Calculated properties

According to LDA, Zn8SeTe7 (space group Pmm2) (+3.6% shear strain between [100] and [001]) has a median energy of the optical transitions of 4.263 eV.
At the HSE06 level, SrBi3Fe3TiO12 (space group R3) shows a formation energy of -1.85 eV/atom.
According to HSE06, the Sr-Rh-Al compound Sr2RhAl (space group R3m) has an elastic constant C13 of 10.41 GPa, an elastic constant C33 of 34.11 GPa, an elastic constant C44 of 4.53 GPa, a Poisson's ratio (Hill average) of 0.363, a longitudinal speed of sound in a polycrystal of 3.181 km/s and a transverse speed of sound in a polycrystal of 1.476 km/s.
At the r²SCAN level, nickel iridium germanide (NiIrGe2) (space group P2_1/c) (-2.25% biaxial strain in (001), no Poisson relaxation) shows a mean distance to the nearest neighbour of 2.370 Å, a shortest distance from Ge to its first shell of neighbours of 2.332 Å and a longest distance from Ge to its first shell of neighbours of 2.932 Å.
At the HSE06 level, the Cu-Al compound Cu5Al6 (space group Immm) shows a volume of 13.9 Å³/atom.
At the MACE-MPA-0 (machine-learned potential) level, MoFe5 (space group P-62m) shows a bulk modulus of 95 GPa.
According to HSE06, the Ta-W-Co compound TaW2Co (space group Fm-3m) (remark: not the ground state) has a density of states within about 0.2 eV of the Fermi level of 0.368 states/eV per atom, a spin polarisation near the Fermi level of 25.21 % and a largest spin moment on one atom of 1.940 μB.
According to PET-OMat-S (machine-learned potential), titanium platinum silicide (TiPt2Si6) (space group P-3m1) has a bulk modulus of 124 GPa.
According to SevenNet-0 (machine-learned potential), the Ti-Ni-Zn-Al compound Ti2Ni4ZnAl (space group P-3m1) has an elastic constant C44 of 25.30 GPa, a Poisson's ratio (Hill average) of 0.401, a longitudinal speed of sound in a polycrystal of 5.732 km/s, a transverse speed of sound in a polycrystal of 2.328 km/s and an elastic Debye temperature of 330.7 K.
At the r²SCAN level, ordered KSbTe0.5Se1.5 (space group P1) shows a formation energy of -0.76 eV/atom.
According to r²SCAN, Mg6CuGa2 (space group P-62m) has a lattice constant a of 7.737 Å, a lattice constant c of 3.286 Å, a density of 3.401 g/cm³ and a mean distance to the nearest neighbour of 2.783 Å.
According to r²SCAN, tungsten arsenide (WAs4) (space group C2/c) has a density of 8.103 g/cm³, a mean distance to the nearest neighbour of 2.459 Å, a lattice constant a of 5.760 Å, a lattice constant b of 11.84 Å, a lattice constant c of 6.199 Å and a β of the conventional cell of 110.4 °.
At the PET-OMat-S (machine-learned potential) level, Mn2Fe3Co3 (space group R-3m) shows an elastic constant C44 of 95.72 GPa, a Poisson's ratio (Hill average) of 0.137, a longitudinal speed of sound in a polycrystal of 5.368 km/s, a transverse speed of sound in a polycrystal of 3.480 km/s and an elastic Debye temperature of 521.3 K.
According to HSE06, Tl2GeBr3Cl2I (space group Cm) (on the lattice of Cs2GeBr3Cl2I) has a calculated smallest direct gap of 1.844 eV and a hole mass (harmonic mean over directions) of 1.065 m_e.
At the PET-OMat-S (machine-learned potential) level, niobium tantalum carbide (Nb2TaC2) (space group C2/c) shows a formation energy of -0.59 eV/atom.
According to PBEsol, sodium bismuth tin oxide (NaBiSn2O6) (space group C2/m) (remark: without LO-TO splitting) has a highest zone-center phonon of 713 cm-1.
At the PET-OMat-S (machine-learned potential) level, lead cadmium tin sulfide (Pb4CdSnS6) (space group P2/m) shows a shear modulus (Hill average) of 23.29 GPa, a Young's modulus (Hill average) of 61.21 GPa, a Poisson's ratio (Hill average) of 0.314, a longitudinal speed of sound in a polycrystal of 3.566 km/s, a transverse speed of sound in a polycrystal of 1.857 km/s and an elastic Debye temperature of 209.8 K.
According to rMS-RPBEl, the Cu-Ni-Sn compound Cu2NiSn (space group P4/mmm) (uniaxial [110] strain of -3%) has a volume of 13.3 Å³/atom. As measured, unstrained Cu2NiSn (Fm-3m) has a volume of 13.26 Å³/atom (diffraction).
At the DD-r2SCANH level, Zn4P6N12O (space group I-43m) shows a calculated smallest direct gap of 5.456 eV.
According to LDA, hafnium zirconium vanadium sulfide (HfZrVS6) (space group P3m1) (remark: doubtful: it includes the strain energy of another functional's geometry) has a formation energy of -1.40 eV/atom.
According to rVV10, tetragonal CHN has a lowest optical phonon at the zone centre (negative if imaginary) of 215.5 cm⁻¹.
At the PBEsol level, the Ru-Ta compound RuTa3 (space group P2_1/m) (remark: doubtful: it relaxed to a cell whose proportions differ from the given one's by over 8%) shows a density of states within about 0.2 eV of the Fermi level of 0.607 states/eV per atom.
According to r2SCAN+SOC, zirconium cobalt nickel germanide (Zr2CoNi3Ge3) (space group Amm2) has a density of states within about 0.2 eV of the Fermi level of 0.622 states/eV per atom.
At the MACE-MPA-0 (machine-learned potential) level, scandium uranium copper silicide (ScU3Cu8Si8) (space group I4mm) ((001) plane strained biaxially by +3%) shows a volume of 15.9 Å³/atom.
According to SevenNet-l3i5 (machine-learned potential), the Mo-Ru compound MoRu6 (space group C2/m) ((001) plane strained biaxially by -0.8%) has a volume of 14.1 Å³/atom.
At the PET-OMat-S (machine-learned potential) level, the Ta-Os compound Ta3Os (space group Pm-3n) shows a shear modulus (Hill average) of 94.19 GPa, a Young's modulus (Hill average) of 250.2 GPa, an elastic constant C11 of 408.2 GPa, an elastic constant C12 of 160.7 GPa, an elastic constant C44 of 78.38 GPa and a Poisson's ratio (Hill average) of 0.329.
According to HSE06, the Ti-Ni-Cu compound TiNiCu2 (space group P4/nmm) has a calculated band gap of 0.00 eV.
According to r2SCAN+D3(BJ), C3H7PO2 (space group P-1) (under 1 GPa) has a hole mass (harmonic mean over directions) of 2.035 m_e.
At the r2SCAN+D3(BJ)-ATM level, C13H16Ru (space group P-1) (at 6 GPa) shows a volume of 6.8 Å³/atom. Experiment gives C13H16Ru (P-1) at ambient pressure a volume of 8.54 Å³/atom (100 K, diffraction).
At the WC level, chromium vanadium molybdenum nitride (CrVMoN3) (space group P3m1) (remark: doubtful) shows a density of states within about 0.2 eV of the Fermi level of 0.520 states/eV per atom, a spin polarisation near the Fermi level of -30.45 % and a largest spin moment on one atom of 1.801 μB.
According to rev-vdW-DF2, TaSnSSe3 (space group P3m1) has a volume of 23.4 Å³/atom.
According to PBEsol, titanium selenide (Ti5Se4) (space group I4/m) has an elastic constant C33 of 171.8 GPa, an elastic constant C44 of 68.74 GPa, a Poisson's ratio (Hill average) of 0.265, a longitudinal speed of sound in a polycrystal of 5.289 km/s, a transverse speed of sound in a polycrystal of 2.991 km/s and an elastic Debye temperature of 381.3 K.